Simulation summary

As measured, CrTe2 (P-3m1) has a = 3.796, c = 6.026 Å (1.6 K, neutron powder diffraction). We ran rev-vdW-DF2 on 1T-CrTe2 (space group P-3m1) and found that its cell parameter a is 3.803 angstrom and its c-axis length is 6.069 angstrom.
Experimentally, Nb4AlC3 (P63/mmc) has a = 3.13, c = 24.121 Å (powder, X-ray diffraction). When Nb4AlC3 MAX phase is calculated with optB86b-vdW, the cell parameter a is 3.137 angstrom and the c-axis length is 24.241 angstrom.
As measured, Bi2S3 (Pnma) has a = 11.322 Å (powder X-ray diffraction, on the paper's own axes). When bismuthinite (Bi2S3) is calculated with MS2, the cell parameter a is 11.430 angstrom, the cell parameter along the b axis is 3.974 angstrom and the c-axis length is 11.097 angstrom.
Experimentally, MgB4 (Pnma) has a = 5.464, b = 4.428, c = 7.472 Å (diffraction, on the paper's own axes). When MgB4 (space group Pnma) is calculated with PBE0, the cell parameter a is 5.444 angstrom, the cell parameter along the b axis is 4.371 angstrom and the c-axis length is 7.419 angstrom.
Experimentally, KF (Fm-3m) has a = 5.35 Å (single crystal). When KF (space group Fm-3m) is calculated with LAK, the cell parameter a is 5.276 angstrom.
When Bi3(TeO6)(BO3) (P63) is measured, a = 8.751, c = 5.898 Å (293 K, diffraction). We ran PBEsol on Bi3(TeO6)(BO3) (space group P63) and found that its cell parameter a is 8.822 angstrom and its c-axis length is 5.780 angstrom.
Measurements on Bi2O2(SeO3) (Aem2) find a = 11.425, b = 16.244, c = 5.487 Å (293 K, diffraction, on the paper's own axes). When α-Bi2O2(SeO3) (space group Aem2) is calculated with RPBE (remark: it relaxed far from the starting structure), the cell parameter a is 12.475 angstrom, the cell parameter along the b axis is 17.159 angstrom and the c-axis length is 5.654 angstrom.
Experimentally, AlTi4N3 (P63/mmc) has a = 2.988, c = 23.372 Å (413 MAX phase). When AlTi4N3 (space group P63/mmc) is calculated with PBEsol, the cell parameter a is 2.963 angstrom and the c-axis length is 23.261 angstrom.
In the lab, AgInTe2 (I-42d) shows a = 6.42, c = 12.59 Å (chalcopyrite, 298 K). We ran PBE0 on chalcopyrite AgInTe2 and found that its cell parameter a is 6.526 angstrom and its c-axis length is 12.818 angstrom.
When SnO (P4/nmm) is measured, a = 3.81, c = 4.82 Å (B10 type). When α-SnO is calculated with PBE+D3, the cell parameter a is 3.837 angstrom and the c-axis length is 4.760 angstrom.
When NaB3O5 (space group P21/c) is calculated with r2SCAN+D3, the cell parameter a is 8.809 angstrom, the cell parameter along the b axis is 11.082 angstrom, the c-axis length is 12.035 angstrom and the angle β between lattice vectors a and c is 89.89 degrees.
In the lab, In2O3 (Ia-3) shows a = 10.118 Å (bcc cubic). We ran B3LYP on bixbyite In2O3 and found that its cell parameter a is 10.241 angstrom.